Computed values

Task: estimate the hybrid DFT (HSE06) result for Al substituting for Si (site 4 of 6) in Si6Ge5Sn (Pm) (1 in 24) (remark: doubtful: the k-mesh, or the interpolation on it, may be too coarse).
Answer: calculated max. energy gap near E_F 0.891 eV

Q: What does hybrid DFT (HSE06) give for Ag3AsS4 (Pmn21)?
A: The calculated max. energy gap near E_F is 1.651 eV and the calculated occupied-unoccupied gap is 1.651 eV.

As measured, undoped ZnSnAs2 (I-42d) has a band gap of 0.7 eV.
Task: estimate the PBE0 result for substitutional Re on the Sn site in chalcopyrite ZnSnAs2 (1 in every 8 substituted).
Answer: calculated max. energy gap near E_F 1.006 eV, calculated occupied-unoccupied gap 1.006 eV, net spin magnetic moment per cell 1 Bohr magnetons and maximum atom-resolved spin moment 0.636 Bohr magnetons

Q: What does DFT (r2SCAN) give for Fr2LiAlF6 (P-3m1)?
A: The calculated max. energy gap near E_F is 7.450 eV and the calculated occupied-unoccupied gap is 7.450 eV.

Q: What does hybrid DFT (HSE06) give for a neutral In-on-Ga antisite defect (site 2 of 5) in InGa5P2As4 (Cm) (36-site supercell)?
A: The calculated max. energy gap near E_F is 1.378 eV and the calculated occupied-unoccupied gap is 1.378 eV.

Task: estimate the RS-DDH result for scheelite-type HfGeO4.
Answer: calculated max. energy gap near E_F 6.781 eV and calculated occupied-unoccupied gap 6.781 eV

As measured, Zr3N4 (I-43d) has a band gap of 1.6 eV (cubic Th3P4 type, direct; spectroscopy combined with theory, soft X-ray spectroscopy).
Task: estimate the RS-DDH+SOC result for c-Zr3N4 (I-43d).
Answer: calculated max. energy gap near E_F 1.269 eV and calculated occupied-unoccupied gap 1.269 eV

Task: estimate the DFT (PBEsol) result for an ultrathin sheet of SiAs.
Answer: calculated max. energy gap near E_F 1.603 eV and calculated occupied-unoccupied gap 1.603 eV

Experimentally, ZnTa2O6 (Pbcn) has a band gap of 4.36 eV.
Q: What does RS-DDH give for ZnTa2O6 (P42/mnm)?
A: The calculated max. energy gap near E_F is 4.835 eV and the calculated occupied-unoccupied gap is 4.835 eV.

In experiments on undoped GaS (beta polytype, hexagonal, P63/mmc), the band gap is 2.59 eV (77 K).
Q: What does HSE06+D3(BJ) give for substitutional Na on the Ga site in beta-GaS (1 in every 16 substituted)?
A: The calculated max. energy gap near E_F is 1.132 eV and the calculated occupied-unoccupied gap is 1.132 eV.

Q: What does hybrid DFT (HSE06) give for Ga15CoN16 (Im-3m)?
A: The calculated max. energy gap near E_F is 2.080 eV and the calculated occupied-unoccupied gap is 2.080 eV.

Task: estimate the mBEEF result for a neutral Zn-on-Mg antisite defect in MgCdZnO3 (P-4m2) (48-site supercell).
Answer: calculated max. energy gap near E_F 1.328 eV and calculated occupied-unoccupied gap 1.328 eV

Q: What does vdW-DF2 give for Be3ZnS2Se2 (Cmm2)?
A: The calculated max. energy gap near E_F is 2.734 eV and the calculated occupied-unoccupied gap is 2.734 eV.

Task: estimate the HSE06+D3(BJ) result for a neutral S-on-Sn antisite (site 1 of 2) in Sn2WMoS8 (P3m1) (36-atom cell).
Answer: calculated max. energy gap near E_F 0.208 eV and calculated occupied-unoccupied gap 0.208 eV

Experiment gives undoped In2Ge2O7 (C2/m) a band gap of 4.43 eV.
Task: estimate the PBE0 result for substitutional Rh on the In site in thortveitite-type In2Ge2O7 (1 in every 6 substituted).
Answer: calculated max. energy gap near E_F 3.578 eV and calculated occupied-unoccupied gap 3.578 eV

Task: estimate the mTASK result for InGaAl4Sb6 (P1).
Answer: calculated max. energy gap near E_F 1.395 eV and calculated occupied-unoccupied gap 1.395 eV